Simulation summary

Task: estimate the DFT-HSE06 result for an Al substitutional on Ga in In2GaN3 (space group Cc) (substitution level 1/6).
Answer: computed widest gap near the Fermi level 1.471 eV and computed gap between filled and empty levels 1.471 eV

As measured, GaAl2N3 (alloy, P63mc) has a band gap of 4.87 eV (film, optical transmittance and reflectance).
Q: What does DFT-HSE06 give for a neutral Ga antisite on the Al site (site 1 of 2) in GaAl2N3 (space group C2/m) (48-atom supercell)?
A: The computed widest gap near the Fermi level is 4.047 eV and the computed gap between filled and empty levels is 4.047 eV.

Task: estimate the DFT-HSE06 result for Ag substituting for Zn in ZnAl2O4 spinel (space group Fd-3m) (1 in 8).
Answer: computed widest gap near the Fermi level 4.019 eV, computed gap between filled and empty levels 0.961 eV, net spin moment of the cell 1 μB and largest spin moment on one atom 0.501 μB

Experimentally, ZnO (P63mc) has a band gap of 3.2 eV (wurtzite).
Q: What does evGW0@r2SCAN give for zinc monoxide (ZnO)?
A: The computed widest gap near the Fermi level is 2.103 eV and the computed gap between filled and empty levels is 2.103 eV.

Q: What does DFT-r2SCAN give for a neutral Ca-on-Rb antisite in RbCaCl3 (space group R3c) (40-atom cell)?
A: The computed widest gap near the Fermi level is 5.072 eV and the computed gap between filled and empty levels is 0.536 eV.

Task: estimate the r2SCAN+rVV10 result for K3Ni2F7 (space group I4/mmm) (remark: not the ground state).
Answer: computed widest gap near the Fermi level 2.572 eV and computed gap between filled and empty levels 2.572 eV

Q: What does DFT-HSE06 give for HMnOCl (space group Cmc21)?
A: The computed widest gap near the Fermi level is 4.421 eV, the computed gap between filled and empty levels is 4.421 eV and the largest spin moment on one atom is 4.445 μB.

Q: What does SOGGA11-X give for the neutral Si vacancy (site 7 of 10) in SnSi10C (space group Pm) (48-atom supercell) (remark: doubtful)?
A: The computed widest gap near the Fermi level is 1.290 eV, the computed gap between filled and empty levels is 1.290 eV, the net spin moment of the cell is 2 μB and the largest spin moment on one atom is 0.170 μB.

Q: What does MS-B86bl give for Cs2Cu2SSe (space group Amm2)?
A: The computed widest gap near the Fermi level is 1.810 eV and the computed gap between filled and empty levels is 1.810 eV.

In the lab, CuGaSe2 (I-42d) shows a band gap of 1.68 eV (chalcopyrite).
Q: What does r2SCAN+rVV10 give for chalcopyrite CGSe?
A: The computed widest gap near the Fermi level is 0.542 eV and the computed gap between filled and empty levels is 0.542 eV.

Q: What does HSEsol give for a P substitutional on S in CsAuS (space group Cmcm) (substitution level 1/8)?
A: The computed widest gap near the Fermi level is 1.308 eV, the computed gap between filled and empty levels is 1.308 eV, the net spin moment of the cell is 1 μB and the largest spin moment on one atom is 0.289 μB.

Task: estimate the r2SCAN0 result for 2H delafossite copper(I) aluminate.
Answer: computed widest gap near the Fermi level 4.705 eV and computed gap between filled and empty levels 4.705 eV